formula	space group	case	functional	result	expt.
SrCu2Sn2	C2/m	-	r2SCAN	density 6.72 g cm⁻³; signed distance to the hull of all other phases (positive above) -2 meV per atom; cohesive energy Ec 3.60 eV atom⁻¹; density of states at the Fermi level 0.37 per eV per atom	-
ZnBe4S5	C2	-	HSE06	formation enthalpy -1.1 eV atom⁻¹	-
GePH	P3m1	-	r²SCAN+rVV10	atomic volume 19 A^3/atom	-
Ir3Si	I4/mcm	-	r²SCAN, from the optical spectrum	ħω_p (Drude) 2.60 eV	-
tetragonal potassium azide	-	temperature: 300	self-consistent phonons (a learned potential corrected by PBEsol, on DFT's structure as the potential relaxed it when warm)	lowest static phonon frequency in the supercell at 300 K from SCPH with a PBEsol-corrected machine-learning potential 43 cm-1; lowest static phonon frequency among modes that double the unit cell at 300 K from SCPH using a potential corrected to PBEsol 61 cm-1; lowest optical phonon frequency at Γ in the static limit at 300 K from SCPH with a PBEsol-corrected interatomic potential 86 cm-1; SCPH anharmonicity score at 300 K for the structure relaxed by a PBEsol-corrected machine-learned interatomic potential 0.29; volume per atom at 300 K (SCPH, PBEsol-corrected ML potential) 16.98 A^3/atom; F_vib(300 K) from SCPH with a PBEsol-corrected MLIP 47.7 meV per atom	volume = 16.62 Å³/atom (diffraction)
tin(II) bromide iodide	Imma	-	r²SCAN+rVV10	net magnetization 0.0 μB/atom	-
Mn2Ga2O7	Fd-3m	-	r²SCAN+U, averaged at 300 K	average hole effective mass 1.63 m0	-
Rb2LiScF6	Fm-3m	-	HSE06	calculated minimum vertical gap between the valence and conduction bands 9.39 eV	-
double perovskite Ba2MgMoO6	-	temperature: 300	Boltzmann equation in r²SCAN+U	mean phonon thermal conductivity κph at 300 K calculated using r2SCAN with a Hubbard U correction 7.10 W/mK; lattice thermal conductivity along the least conductive direction at 300 K (BTE, r2SCAN+U) 7.10 W/mK; κ_lat anisotropy ratio (max/min) at 300 K from BTE calculations using r2SCAN with a Hubbard U correction 1.00; average frequency-normalised phonon broadening at 300 K at the r2SCAN+U level 1.8 %; relative contribution of phonon coherences to the lattice thermal conductivity at 300 K (BTE, r2SCAN+U) 4 %	-
ZrF3	P4/n	-	r2SCAN	high-frequency dielectric constant 3.79; min. optical phonon freq. -83 cm-1; highest phonon frequency at Γ with the non-analytical term correction 637 cm-1; maximum principal refractive index n_max 2.33; maximum principal value of the zirconium Born effective charge tensor 5.64 e	-
Ca2Pt2In	C2/c	-	r²SCAN, for the best-conducting or the mean polarisation	first plasmon energy Ep (best-conducting or mean polarisation) 10.91 eV	-
BaSn5	P6/mmm	-	r2SCAN	r2SCAN resistivity of a square wire of width 8 nm at 300 K 50.7 μΩ cm	-
TiGe2O6	Cmmm	-	r2SCAN	density 5.50 g cm⁻³; signed distance to the hull of all other phases (positive above) 14 meV per atom; cohesive energy Ec 5.58 eV atom⁻¹	-
MgZnGa	P6_3mc	-	PBEsol	density 5.10 g cm⁻³; density of states at the Fermi level 0.34 per eV per atom	-
CuCd	Pm-3m	-	PBEsol	logarithmically averaged phonon energy ħω_log 8.4 meV; twice the first moment of the Eliashberg function α²F(ω) 46 meV²	-
Li6GeSi	P2_1/m	-	r²SCAN+rVV10	formation enthalpy -0.3 eV atom⁻¹	-
BaLa2Ti3O10	Cmcm	-	HSE06	calculated minimum vertical gap between the valence and conduction bands 3.65 eV	-
Hf7Al6	R-3m	-	PBEsol	PBEsol orientation-averaged coefficient of linear thermal expansion α at 300 K in the full quasiharmonic approximation 9.1 10⁻⁶/K; PBEsol percentage of the other modes' thermal expansion cancelled at 300 K by phonons that stiffen on expansion 0.0 %	-
Na2Zn2AlAs3	P6_3mc	-	PBE	formation enthalpy -0.4 eV atom⁻¹	-
SrCd2In	I4/mcm	wavelength: 532, thickness: 10	r²SCAN, from the optical spectrum	ħω_p (Drude) 5.52 eV	-
Na2Sr(CO3)2	P1	-	r2SCAN	ε(0) 8	-
NaCl-type lanthanum phosphide	-	-	r2SCAN	electron DOS mass 0.502 m0; minimum directional electron effective mass 0.16 m0; electron effective mass in the heaviest direction 0.16 m0; energy separation to the next conduction band at the CBM 3.11 eV; hole density-of-states effective mass 1.041 m0; mh* along the lightest direction 0.379 m0	-
RbInSi2S6	I4/mcm	-	r²SCAN+rVV10	net magnetization 0.0 μB/atom	-
CsLiBaPbO4	Cmc2_1	-	r2SCAN	atomic volume 19 A^3/atom	-